{"compound": "Hf3WCo2Ge3", "space_group": "Amm2", "method": "AM05", "DOS within ~0.2 eV of EF [states/eV per atom]": 0.536}
{"compound": "Heusler-type trimanganese silicide", "system": "biaxially strained by +0.5% in the (001) plane", "experimental value": "unstrained Mn3Si (Fm-3m): volume 11.71 Å³/atom (diffraction)", "method": "PBEsol", "remark": "doubtful", "mean atomic volume [Å³ per atom]": 11}
{"compound": "CdCuO2", "space_group": "I-42d", "method": "WC", "total magnetic moment per atom [μB/atom]": 0.2}
{"compound": "Cu7Sb", "space_group": "Fm-3m", "method": "SevenNet-0 (machine-learned potential)", "bulk modulus B [GPa]": 122}
{"compound": "Ta3Fe", "space_group": "Pm-3n", "method": "r2SCAN", "mean atomic volume [Å³ per atom]": 16}
{"compound": "Ba2Sc2O5", "space_group": "Pbam", "system": "at 4 GPa", "method": "PBEsol", "mean atomic volume [Å³ per atom]": 15}
{"compound": "W2Ge", "space_group": "P-31m", "method": "HSE06", "calculated Eg [eV]": 0.0}
{"compound": "Mn3Ge", "space_group": "P6_3/mmc", "method": "PBEsol", "formation energy per atom [eV/atom]": -0.1}